First-principles data

Calculations on L12 Ir₃Zr (Pm-3m, #221) with PBEsol yield a bulk modulus of 299 GPa.
Calculations on β-AgI (P63mc) (at 4 GPa) with PBEsol yield a lattice constant a of 4.406 Å, a lattice constant c of 7.275 Å, a density of 6.375 g/cm³, a mean distance to the nearest neighbour of 2.703 Å, a shortest distance from Ag to its first shell of neighbours of 2.703 Å and a longest distance from Ag to its first shell of neighbours of 2.710 Å. In the lab, AgI (iodargyrite, P63mc) at ambient pressure shows a density of 5.69 g/cm³ (measured specific gravity). In the lab, AgI (wurtzite, P63mc) at ambient pressure shows a = 4.58, c = 7.49 Å (93 K).
With PBEsol, we obtain for AlBaGe (P-6m2, #187) an elastic Debye temperature of 300.3 K.
Calculations on ordered Hf₀.₂₅Zr₀.₂₅Ti₀.₅N (P4/mmm, #123) with PBEsol yield a lowest optical phonon at the zone centre (negative if imaginary) of 119.8 cm⁻¹, a resistivity from phonons at 300 K (in the basal plane) of 20.86 μΩ cm, a resistivity from phonons at 300 K (along c) of 19.44 μΩ cm, an electron-phonon coupling constant λ of 0.866 and an electrons' mean free path at 300 K of 3.486 nm.
With LDA, we obtain for VZrC₂ (P4/mmm, #123) a density of states within about 0.2 eV of the Fermi level of 0.462 states/eV per atom and a mean Fermi velocity of 4.044 10⁵ m/s.
With LDA (VWN), we obtain for Ir₂AgY₃ (P-3m1, #164) a density of states within about 0.4 eV of the Fermi level of 0.464 states/eV per atom.
Calculations on GaBAs₂ (P-4m2, #115) with PBEsol yield a lattice constant a of 3.650 Å, a lattice constant c of 5.354 Å, a density of 5.363 g/cm³ and a mean distance to the nearest neighbour of 2.210 Å.
Calculations on PdTe₂ (palladium ditelluride) (P-3m1, #164) (-4.5% uniaxial strain along [11-20]) with PBE yield a volume of 25 Å³/atom. Experimentally, unstrained PdTe2 (P-3m1) has a volume of 23.90 Å³/atom (113 K, diffraction).